Computed values

- intermetallic Cd3Ir2Ag (P4/mmm, #123): r2SCAN meta-GGA (remark: without LO-TO splitting) ω_max(Γ) 180 cm-1
- Ti2Pt2GeSi (P-4m2, #115), +1.2% (001) biaxial strain: SevenNet-l3i5 (machine-learned potential) strain energy Es 2.163 meV atom⁻¹, mean biaxial stress (tension positive) 1.644 GPa
- cadmium mercury zinc telluride (CdHg2ZnTe4) (P-4m2, #115): DFT-LDA lowest Γ-point phonon frequency excluding acoustic modes (imaginary reported as negative) 23.83 cm-1
- magnesium cadmium zinc selenide (MgCdZn2Se4) (P-42m, #111): HLE17 average electron effective mass 0.18 m_e
- indium telluride (InTe) (Fm-3m, #225): WC density of states within about 0.2 eV of the Fermi energy 0.487 states/eV per atom, mean magnitude of the group velocity on the Fermi surface 9.628 10⁵ m/s
- Al4P3Sb (R3m, #160): PET-MAD-S 1.6 (machine-learned potential) average volume per atom 22.5 Å³ per atom
- Al2Si2O7 (C2/m, #12): TASK calculated minimum direct energy gap 8.015 eV
- β-Mg2P2O7: PET-OMat-S (machine-learned potential) (remark: without LO-TO splitting) ω_max(Γ) 1093 cm-1
- intermetallic W2IrRu (P4/mmm, #123): PET-OMat-S (machine-learned potential) average volume per atom 15.1 Å³ per atom
- InPO4 (I4_1/amd, #141): DFT (PBEsol) B0 150 GPa [measured: InPO4 (Cmcm): bulk modulus 97 GPa (powder, synchrotron XRD in a diamond anvil cell)]
- intermetallic TaOs3 (Pm-3m, #221): DFT (PBEsol) electron-phonon coupling strength λ 0.856, electronic mean free path ℓ at 300 K 3.947 nm
- cesium calcium phosphide (CsCaP) (P-62m, #189): LDA+SOC calculated band gap 0.00 eV